Lattice constant a: theory against experiment

tetragonal LaOF
- calculated, DFT-PBE: 4.033 Å
- calculated, DFT-r2SCAN: 4.077 Å
- calculated, DFT-PBEsol: 4.037 Å
- expt.: 4.091 Å (γ, tetragonal PbFCl type)

Er2FeGa8 (P4/mmm)
- calculated, DFT-PBE: 4.223 Å
- expt.: 4.221 Å (Ho2CoGa8 type)

type-a KCuF3
- calculated, DFT-PBE: 5.993 Å
- calculated, DFT-r2SCAN: 5.828 Å
- calculated, r²SCANh: 5.831 Å
- calculated, AM05: 5.87 Å
- calculated, r²SCAN+rVV10: 5.778 Å
- calculated, HSE06+D3: 5.835 Å
- calculated, DFT-PBEsol: 5.776 Å
- calculated, r²SCAN-L: 5.832 Å
- expt.: 5.855 Å (tetragonal perovskite, 295 K)

MgCN2 (R-3m)
- calculated, DFT-HSE06: 3.275 Å
- calculated, DFT-r2SCAN: 3.255 Å
- calculated, rVV10: 3.285 Å
- calculated, DFT-PBEsol: 3.255 Å
- calculated, DFT-PBE: 3.298 Å
- expt.: 3.273 Å (powder X-ray diffraction)

fluorite SrF2
- calculated, DFT (LDA): 5.67 Å
- expt.: 5.8 Å

TlTe (I4/mcm)
- calculated, DFT-PBE: 13.29 Å
- calculated, DFT-r2SCAN: 13.2 Å
- expt.: 12.95 Å (body-centred tetragonal)

Li2PdAl (F-43m)
- calculated, DFT-PBEsol: 6.035 Å
- calculated, DFT-PBE: 6.101 Å
- calculated, DFT-r2SCAN: 6.066 Å
- expt.: 6.033 Å (diffraction)

BaFe4Sb12 (Im-3)
- calculated, DFT-r2SCAN: 9.214 Å
- calculated, DFT-PBEsol: 9.103 Å
- calculated, DFT-PBE: 9.24 Å
- expt.: 9.199 Å (powder X-ray diffraction)
- expt.: 9.202 Å (filled skutterudite)

Cs2PtBr6 (Fm-3m)
- calculated, DFT-PBE: 11.05 Å
- expt.: 10.65 Å (K2PtCl6 type)
- expt.: 10.67 Å (K2PtCl6 type)
- expt.: 10.63 Å (K2PtCl6 type, cubic, X-ray powder diffraction)

ZrRu2 (P63/mmc)
- calculated, DFT-r2SCAN: 5.146 Å
- calculated, DFT-PBEsol: 5.115 Å
- expt.: 5.144 Å (C14)
- expt.: 5.141 Å (MgZn2 type (C14))
- expt.: 5.131 Å (C14)
- expt.: 5.14 Å (C14)

Cu (Fm-3m)
- calculated, LAK: 3.656 Å
- calculated, vdW-DF2: 3.754 Å
- calculated, MS2: 3.56 Å
- calculated, DFT-PBE: 3.634 Å
- calculated, vdW-DF-cx: 3.58 Å
- calculated, rev-vdW-DF2: 3.608 Å
- calculated, r²SCAN+D3: 3.548 Å
- calculated, PBE0: 3.63 Å
- expt.: 3.615 Å (fcc, precise measurement)
- expt.: 3.61 Å (cubic)
- expt.: 3.615 Å (291 K, X-ray diffraction)
- expt.: 3.62 Å (293 K)

NaTiO2 (R-3m)
- calculated, DFT-PBEsol: 3.018 Å
- expt.: 3.045 Å (295 K, powder diffraction)